{"compound": "Sc3B5N8", "space_group": "P3m1", "method": "r2SCAN+D3(BJ)", "mass per unit volume [g/cc]": 3.127, "mean nearest-neighbour (NN) spacing [angstrom]": 1.756, "lattice parameter along the a axis [angstrom]": 2.670, "lattice parameter c [angstrom]": 25.89, "mean first-shell distance at the Sc site [angstrom]": 2.097}
{"compound": "In2Ga5AlN8 (indium gallium aluminum nitride)", "space_group": "Cm", "system": "(100) biaxial strain, ε = +4.5%", "method": "PBE", "hole effective mass (harmonic mean over directions) [mₑ]": 0.269, "strain-induced change in total energy [meV/atom]": 47.30, "mean in-plane stress (negative in compression) [GPa]": 12.19}
{"compound": "hexagonal-diamond Ge", "method": "SCAN", "remark": "without LO-TO splitting", "top zone-centre optical mode [1/cm]": 295, "measured": "highest zone-centre phonon = 299 cm⁻¹ (4-layer polytype, powder, Raman)"}
{"compound": "Zn5S4Se", "space_group": "R3m", "method": "PET-MAD-S 1.6 (machine-learned potential)", "atomic volume [Å³ per atom]": 20}
{"compound": "SbGa2AlP4", "space_group": "P-4m2", "method": "BLYP", "formation energy from the elements [eV per atom]": -0.3}
{"compound": "intermetallic Lu2FeGa8", "space_group": "P4/mmm", "method": "BLYP", "formation energy from the elements [eV per atom]": -0.3}
{"compound": "MgHfTiO5", "space_group": "Amm2", "system": "-3.6% uniaxial strain along [001], other dimensions held", "method": "PBEsol", "remark": "doubtful", "strain-induced change in total energy [meV/atom]": 14.78}
{"compound": "intermetallic TiAl", "space_group": "P4/mmm", "system": "lattice parameters set to MnAl values", "method": "PBE", "single-crystal elastic constant C13 [GPa]": 211.3, "single-crystal elastic constant C33 [GPa]": 267.2, "single-crystal elastic constant C44 [GPa]": 195.6}
{"compound": "A-type Gd2O3", "system": "(0001) biaxial strain, ε = +1%", "method": "HSE06", "maximum spin magnetic moment on a single atom [Bohr magnetons]": 6.845}
{"compound": "ZrSn2PtSe8 (zirconium tin platinum selenide)", "space_group": "C2/m", "system": "shear strain of +1.5% between the [001] and [010] directions", "method": "PBE0", "calculated minimum direct band gap [eV]": 1.400}
{"compound": "MnP-type FeP", "space_group": "Pnma", "system": "+3% biaxial strain in the (001) plane", "method": "PBEsol", "remark": "doubtful", "electronic density of states near the Fermi level (within about 0.2 eV) [states/eV per atom]": 0.314}
{"compound": "beta-cristobalite SiO2", "space_group": "I-42d", "method": "GW (G0W0@PBE)", "calculated electronic band gap [eV]": 8.8, "measured": "SiO2 (quartz, P3121): band gap = 9.0 eV (approximate)"}
{"compound": "MgZnO2 (magnesium zinc oxide)", "space_group": "R-3m", "system": "-3% strain along the [0001] axis, no transverse cell relaxation", "method": "rigid-ion Morse (force field)", "strain-induced change in total energy [meV/atom]": 8.893, "uniaxial tensile stress (negative in compression) [GPa]": -10.38}
{"compound": "Ag3SnP7 (silver tin phosphide)", "space_group": "P2_1/m", "method": "r2SCAN", "formation energy from the elements [eV per atom]": -0.1}
{"compound": "PtWSe2Te2", "space_group": "Pm", "method": "TPSS", "electronic density of states near the Fermi level (within about 0.2 eV) [states/eV per atom]": 0.373}
{"compound": "As2O3", "system": "isolated sheet", "method": "PBE+D3", "remark": "doubtful: it includes the strain energy of another functional's geometry", "formation energy from the elements [eV per atom]": -1.1}
{"compound": "Ba3ZnP2Se", "space_group": "P4/mmm", "system": "lattice parameters set to Ba3ZnP2S values", "method": "PBE", "mean nearest-neighbour (NN) spacing [angstrom]": 2.777, "average Se-site bond length (6 nearest neighbors) [angstrom]": 3.254}
{"compound": "Si7Ge3Sn4", "space_group": "R3m", "system": "(10-10) biaxial strain, ε = +2%", "method": "PET-OMAD-S (machine-learned potential)", "strain-induced change in total energy [meV/atom]": 6.754, "mean in-plane stress (negative in compression) [GPa]": 2.205}
{"compound": "VMo2S6 (vanadium molybdenum sulfide)", "system": "isolated sheet, lattice parameters set to VSn2S6 values", "method": "PBE", "mean nearest-neighbour (NN) spacing [angstrom]": 2.426, "vertical distance between the top and bottom atoms [angstrom]": 3.224, "average Mo-site bond length (6 nearest neighbors) [angstrom]": 2.503}
{"compound": "ZrSiGe2", "space_group": "P3m1", "method": "LDA", "atomic volume [Å³ per atom]": 25}
{"compound": "In3GaSe3S", "system": "isolated sheet", "method": "HSE06", "valence band maximum below the vacuum level [eV]": 6.5}
{"compound": "Fe", "space_group": "I4/mmm", "system": "[100] axis strained uniaxially by +1.6%", "method": "PBE", "electronic density of states near the Fermi level (within about 0.4 eV) [states/eV per atom]": 1.342, "maximum spin magnetic moment on a single atom [Bohr magnetons]": 1.571, "strain-induced change in total energy [meV/atom]": 4.164, "uniaxial tensile stress (negative in compression) [GPa]": 7.597, "measured": "unstrained Fe (fcc, Fm-3m): ordered moment = 0.7 μB (for Fe, metastable fcc phase)"}
{"compound": "Hg2SeTe", "space_group": "R-3m", "system": "at a pressure of 0.5 GPa", "method": "PET-OMat-S (machine-learned potential)", "atomic volume [Å³ per atom]": 27}
{"compound": "Cd2TiSiO6", "space_group": "Fm-3m", "method": "PW91", "electron effective mass [mₑ]": 0.20}
{"compound": "Sn2SO", "system": "isolated sheet, under an in-plane biaxial strain of +1%", "method": "PBEsol", "remark": "doubtful", "electron affinity (EA) [eV]": 3.6}
{"compound": "NbMoV2O8 (niobium molybdenum vanadium oxide)", "space_group": "Pmmm", "system": "(001) biaxial strain, ε = +1.6%", "method": "PBE", "electronic density of states near the Fermi level (within about 0.4 eV) [states/eV per atom]": 0.538, "spin polarization near the Fermi level [%]": 63.90, "maximum spin magnetic moment on a single atom [Bohr magnetons]": 1.287, "strain-induced change in total energy [meV/atom]": 8.109, "mean in-plane stress (negative in compression) [GPa]": 7.440}
{"compound": "o-HfO2", "space_group": "Pca2_1", "method": "r2SCAN", "energy difference ΔE with respect to the P21/c phase [meV/atom]": 20.63}
{"compound": "Al2PAs", "space_group": "R3m", "system": "(0001) biaxial strain, ε = +1.2%", "method": "PET-OMat-S (machine-learned potential)", "strain-induced change in total energy [meV/atom]": 3.259, "mean in-plane stress (negative in compression) [GPa]": 1.919}
{"compound": "chalcopyrite CuGaSe2", "space_group": "I-42d", "method": "SevenNet-0 (machine-learned potential)", "lowest zone-center optical phonon frequency (negative if imaginary) [1/cm]": 52.31}
{"compound": "Pb2TiHfO6 (lead titanium hafnium oxide)", "space_group": "Amm2", "method": "HSE03", "calculated minimum direct band gap [eV]": 3.150}
{"compound": "NaLiNb2O6 (sodium lithium niobium oxide)", "space_group": "R3", "system": "shear strain of +4.5% between the [0001] and [11-20] directions", "method": "HSE06@PBE", "calculated minimum direct band gap [eV]": 5.989}
{"compound": "AlBAsSb", "space_group": "R3m", "system": "under biaxial strain of +1.5% in the (0001) plane, other dimensions fixed", "method": "PET-OMat-S (machine-learned potential)", "remark": "doubtful: it relaxed to a cell whose proportions differ from the given one's by over 8%", "strain-induced change in total energy [meV/atom]": 2.746, "mean in-plane stress (negative in compression) [GPa]": 1.335}